DFT results

GeSi2N4 [P21/m], (010) face, slab thickness = 5.9 Å | LDA | conduction band minimum below the vacuum level: 4.84 eV
Zn3CdSn2O8 [Pm], neutral Zn vacancy defect (VZn) (site 1 of 3), 28-atom simulation cell | rev-vdW-DF2 | M_tot per cell: 0.002 μ_B | largest on-site spin moment: 0.001 μ_B
ZnIn2Te4 [I-42m] | rSCAN | calculated VBM–CBM gap: 1.04 eV; vs observed: ZnIn2Te4 (I-4): band gap 1.4 eV (roughly, a direct gap, at an unstated temperature, by optical absorption)
CdZnSeTe [R3m], (11-20) face, slab thickness = 19.7 Å | revPBE+D3 | conduction band minimum below the vacuum level: 4.00 eV
InGa3Al2N6 [P3m1] | r²SCAN | calculated largest energy gap near the Fermi level: 1.573 eV | calculated energy separation between the highest filled and lowest empty states: 1.573 eV
In3PSb2 [P3m1], neutral Sb vacancy defect (VSb) (site 1 of 2), relative to the pure elements, supercell of 24 atoms | PBE | E_f: 1.92 eV
GaAlAsSb [P3m1], (11-20) face, slab thickness = 8.4 Å | LDA | ionization energy: 5.27 eV
AlB3N4 [P3m1], (11-20) face, slab thickness = 5.4 Å | PBE | conduction band minimum below the vacuum level: 3.01 eV
FeSi-type PtAl, (001) face, slab thickness = 7.3 Å | PBEsol | work function Φ: 4.62 eV
ScVAlAs [Pmn21] | PBEsol | mean atomic volume: 16.3 Å^3/atom
ScB7N8 [Cm], neutral N vacancy (site 7 of 8), 48-atom cell, from the pure elements | PBE+D2 (remark: doubtful: it includes the strain energy of another functional's geometry) | E_f: 8.07 eV
Ag3Cu3AlSn [Pm], neutral Al vacancy defect (VAl), 32-atom simulation cell | PBE | D(E) averaged from about 0.4 eV below to about 0.4 eV above EF: 0.307 states/eV per atom
InAlN2 [P3m1] | PBE | cell parameter a: 3.336 Å | c: 5.500 Å | mass per unit volume: 5.318 g/cm^3 | average nearest-neighbor distance: 1.967 Å | mean bond length at the Al site for 4-fold coordination: 1.971 Å
Cu2Zn [I4/mmm], neutral N at an interstitial site (N_i), relative to the pure elements, supercell of 27 atoms | PBE+D3 (remark: doubtful: it includes the strain energy of another functional's geometry) | E_f: 2.21 eV
Al2AsSb [R3m], (11-20) surface, 10.6 Å film | PBE0@PBE | conduction band minimum below the vacuum level: 3.93 eV
tantalum(V) oxide (Ta2O5) [Cmmm], (010) face, slab thickness = 13.1 Å | AM05 | conduction band minimum below the vacuum level: 4.51 eV; vs observed: Ta2O5 (phase not stated): electron affinity 3.3 eV